Simulation summary

According to RS-DDH, LiSnBr3 (P21/m) has a calculated band gap of 4.0 eV.
According to vdW-DF-cx, Zr2InAl (P4/mmm) has a calculated band gap of 0.0 eV.
According to r²SCANh, VNIBr3 (P-1) (cell parameters taken from VNICl3) has a calculated band gap of 1.7 eV.
According to GGA-PBEsol, Al3PAs2 (P3m1) has an energy of formation of -0.5 eV per atom.
At the GGA-PBEsol level, Lu3TeS2 (P-3m1) shows a density of states within about 0.2 eV of the Fermi level of 0.484 states/eV per atom, a shear modulus (Hill average) of 43.49 GPa, a Young's modulus (Hill average) of 113.1 GPa, an elastic constant C11 of 151.8 GPa, an elastic constant C12 of 53.80 GPa and an elastic constant C13 of 75.73 GPa.
According to AM05, Ti4AgAl5 (P4/mmm) (on the lattice of Ni4AgAl5) has a density of states within about 0.2 eV of the Fermi level of 0.622 states/eV per atom.
According to GGA-PBEsol, Li2HgSiS3Se (Cm) has a volume of 21 Å³ per atom.
At the MACE-MPA-0 (machine-learned potential) level, Rb2TaCl3F (Immm) (remark: doubtful: it relaxed to a cell whose proportions differ from the given one's by over 8%) shows a shear modulus (Hill average) of 8.51 GPa, a Young's modulus (Hill average) of 22.16 GPa, a Poisson's ratio (Hill average) of 0.301, a longitudinal speed of sound in a polycrystal of 2.671 km/s, a transverse speed of sound in a polycrystal of 1.424 km/s and an elastic Debye temperature of 157.9 K.
According to PET-OMat-S (machine-learned potential), Na4ZnP2 (R-3m) has a volume of 25 Å³ per atom.
According to HSE, MnGa2S4 (I-4) has a volume of 22 Å³ per atom. As measured, MnGa2S4 (C2/c) has a volume of 20.77 Å³/atom (diffraction).
According to r²SCAN, Pb2Ge7Si3 (P3m1) has a density of 5.638 g/cm³, a mean distance to the nearest neighbour of 2.466 Å, a lattice constant a of 4.087 Å, a lattice constant c of 20.51 Å and a mean distance from the Pb site to its 4 nearest neighbours of 2.644 Å.
At the r²SCAN level, BaSrCaSiCl2 (Imm2) shows a density of 3.128 g/cm³, a mean distance to the nearest neighbour of 3.047 Å, a mean distance from Ba to its 6 nearest neighbours of 3.223 Å and a mean distance from Ca to its 6 nearest neighbours of 3.181 Å.
At the PET-MAD-S 1.6 (machine-learned potential) level, CuZr2 (C2/m) (at 7.5 gigapascals) (remark: without LO-TO splitting) shows a top optical phonon of 253 cm⁻¹.
According to HSE, ScAlSi (Cmcm) has a density of states within about 0.2 eV of the Fermi level of 0.275 states/eV per atom, a shear modulus (Hill average) of 75.08 GPa, a Young's modulus (Hill average) of 181.6 GPa, a Poisson's ratio (Hill average) of 0.209, a longitudinal speed of sound in a polycrystal of 7.961 km/s and a transverse speed of sound in a polycrystal of 4.826 km/s.
At the r²SCAN+SOC level, Ta6Cd3Ag (Amm2) shows an energy of formation of 0.2 eV per atom.
At the optB86b-vdW level, Sr2SSe (P4/mmm) (-0.75% biaxial strain in the (110) plane) shows a volume of 28 Å³ per atom.
According to r²SCAN, AgInSe2 (R-3m) (+1.5% [1-100] uniaxial strain) has a volume of 23 Å³ per atom. In the lab, unstrained AgInSe2 (I-42d) shows a volume of 27.00 Å³/atom (diffraction).
At the HSE level, K2Ag2ThS4 (C2/m) (+0.8% [100] uniaxial strain) shows a lattice constant a of 15.27 Å, a lattice constant b of 4.178 Å, a lattice constant c of 7.747 Å, a density of 4.714 g/cm³, a mean distance to the nearest neighbour of 2.755 Å and a shortest distance from Ag to its first shell of neighbours of 2.551 Å.
According to GGA-PBEsol, FeAsS (P21/c) has a bulk modulus of 165 GPa. Measurements on it find a bulk modulus of 123 GPa (powder, synchrotron X-ray diffraction in a diamond anvil cell to 28.2 GPa).
According to PET-OMAD-S (machine-learned potential), Hg4S3Te (R3m) has an energy of formation of -0.1 eV per atom.
At the SOGGA11 level, TiPd2 (I4/mmm) (-3% uniaxial strain along [001], other dimensions held) shows a lowest optical phonon at the zone centre (negative if imaginary) of 134.9 cm⁻¹.
At the mBEEF level, Sr2Zn3O5 (Immm) (remark: doubtful: it includes the strain energy of another functional's geometry) shows an energy of formation of -2.1 eV per atom.
According to SevenNet-l3i5 (machine-learned potential), ZnS (I4/m) has a volume of 24 Å³ per atom. In the lab, ZnS (8-layer polytype, P63mc) shows a volume of 19.71 Å³/atom (diffraction).
According to r²SCAN+rVV10, trigonal Se (P3121) (+1.6% biaxial strain in the (11-20) plane) has a volume of 27 Å³ per atom. Experiment gives unstrained Se (P3121) a volume of 26.10 Å³/atom (diffraction).
At the GGA-PBEsol level, La2CuAl7 (P4mm) shows a resistivity at 300 K of 32 μΩ cm.
At the r²SCAN+rVV10 level, PbSnTe2 (R-3m) shows a volume of 33 Å³ per atom.
At the HSE level, CaGe (Cmcm) ((001) biaxial strain, ε_∥ = +3%, ε_⊥ = 0) shows a calculated band gap of 0.0 eV.
At the rMS-RPBEl level, Ag2InBS4 (I-4) (+1% equibiaxial strain in (001)) shows an energy relative to the unstrained cell of 0.741 meV/atom and a mean in-plane stress, positive in tension of 0.611 GPa.
At the SevenNet-l3i5 (machine-learned potential) level, Na3Ta2NbO9 (Cmmm) (remark: without LO-TO splitting) shows a top optical phonon of 879 cm⁻¹.
At the GGA-PBEsol level, In4BrCl3 (Cm) shows a calculated band gap of 0.7 eV.
According to r²SCAN-L, Ta2NbAl9 (Fmmm) has a calculated band gap of 0.0 eV.
According to r²SCAN+D3(BJ), CdZn3Te4 (P-4m2) (-0.8% biaxial strain in the (001) plane) has a mean electronic relative permittivity of 7.795 and a long-wavelength refractive index (mean over directions) of 2.792.